When the (100) surface of W2B3 (Imm2) (4.5 Å film) is calculated with DFT-HSE06, the density of states within about 0.2 eV of the Fermi energy is 0.242 states/eV per atom. When a slab model of the (111) surface of MoW (≈7-Å-thick layer) is calculated with DFT-r2SCAN, the density of states within about 0.2 eV of the Fermi energy is 0.802 states/eV per atom. When BiSnSe3 (P21/m) is calculated with DFT-HSE06, the density of states within about 0.2 eV of the Fermi energy is 0.308 states/eV per atom. We ran DFT-PBEsol on the (110) face of La4Mg3Ge (P4/mmm) (8.3 Å thick) and found that its density of states within about 0.2 eV of the Fermi energy is 0.987 states/eV per atom. We ran OFR2 on In3Ni7 (C2/m) and found that its density of states within about 0.2 eV of the Fermi energy is 0.785 states/eV per atom. We ran DFT-HSE06 on the (010) face of FeMnB2 (Amm2) (5.8 Å thick) and found that its density of states within about 0.2 eV of the Fermi energy is 0.296 states/eV per atom, its spin polarization P close to the Fermi level is -0.08 % and its largest local magnetic moment (spin contribution) is 3.687 Bohr magnetons. When the (11-20) face of copper disulfide (R-3m) (12.7 Å thick) is calculated with SOGGA, the density of states within about 0.2 eV of the Fermi energy is 0.465 states/eV per atom. We ran DFT-PBEsol on the (010) face of Mg2B (C2/m) (9.4 Å thick) (remark: doubtful) and found that its density of states within about 0.2 eV of the Fermi energy is 0.349 states/eV per atom. We ran DFT-PBEsol on D03 Fe3Ge and found that its density of states within about 0.2 eV of the Fermi energy is 0.762 states/eV per atom, its ⟨v_F⟩ is 2.707 10⁵ m/s, its spin polarization P close to the Fermi level is -18.74 % and its largest local magnetic moment (spin contribution) is 2.566 Bohr magnetons. Measurements on Fe3Ge (Pm-3m) find an ordered moment of 2.2 μB (for Fe, by magnetisation measurements). When a (110) film of Ta2NbRu2Cu (about 8 Å thick, with Ni for the outermost Ru) is calculated with DFT-r2SCAN, the density of states within about 0.2 eV of the Fermi energy is 0.739 states/eV per atom. We ran DFT-PBEsol on the (100) face of Nb2TaGe2 (P4/mbm) (3.4 Å thick) and found that its density of states within about 0.2 eV of the Fermi energy is 1.014 states/eV per atom. When the (010) face of Cu5Ag (Cmmm) (16.4 Å thick) is calculated with BEEF-vdW (remark: doubtful), the density of states within about 0.2 eV of the Fermi energy is 0.374 states/eV per atom. When AlAgZr (P63/mmc) is calculated with r2SCAN+rVV10, the density of states within about 0.2 eV of the Fermi energy is 0.847 states/eV per atom. When the (100) surface of NbW2Mo3 (Cmmm) (9.0 Å film) is calculated with r2SCAN+SOC, the density of states within about 0.2 eV of the Fermi energy is 0.671 states/eV per atom. When the (001) face of In2Mg (C2/c) (20.6 Å thick) is calculated with DFT-HSE06, the density of states within about 0.2 eV of the Fermi energy is 0.341 states/eV per atom. When a sheet of Hf3PtS4Te4 (P2/m) (2 layers) is calculated with DFT (LDA), the density of states within about 0.2 eV of the Fermi energy is 0.286 states/eV per atom. We ran r2SCAN+SOC on the (100) face of InAgAuPd (I-4m2) (10.4 Å thick) (remark: doubtful) and found that its density of states within about 0.2 eV of the Fermi energy is 0.359 states/eV per atom. We ran optPBE-vdW on a slab model of the (001) surface of Sc5Si2Te2 (slab thickness of about 11 Å, indexed in the ordered cell, Sc atoms nearest the surface replaced with La) and found that its density of states within about 0.2 eV of the Fermi energy is 0.967 states/eV per atom. We ran DFT-HSE06 on a slab model of the (11-20) surface of aluminum diboride (ca. 8 Å thick, outermost aluminum exchanged for scandium) and found that its density of states within about 0.2 eV of the Fermi energy is 0.169 states/eV per atom. When the (11-20) face of ZrHfN (P3m1) (11.3 Å thick) is calculated with DFT-HSE06, the density of states within about 0.2 eV of the Fermi energy is 0.488 states/eV per atom. When the (10-11) face of TaTi2 (P6/mmm) (11.3 Å thick) is calculated with MGGAC (remark: doubtful: the cells may differ in a second way, such as a distortion that only some of them made, so their differences needn't come from the stated change), the density of states within about 0.2 eV of the Fermi energy is 1.670 states/eV per atom. We ran DFT-r2SCAN on the (11-20) face of PdCo4 (R-3m) (7.6 Å thick) and found that its density of states within about 0.2 eV of the Fermi energy is 0.740 states/eV per atom, its spin polarization P close to the Fermi level is -63.70 % and its largest local magnetic moment (spin contribution) is 2.133 Bohr magnetons. We ran DFT-PBEsol on the (100) face of orthorhombic tungsten monoboride (6.3 Å thick) and found that its density of states within about 0.2 eV of the Fermi energy is 0.497 states/eV per atom. We ran r2SCAN+D3(BJ) on Ta3W2C5 (Immm) and found that its density of states within about 0.2 eV of the Fermi energy is 0.357 states/eV per atom.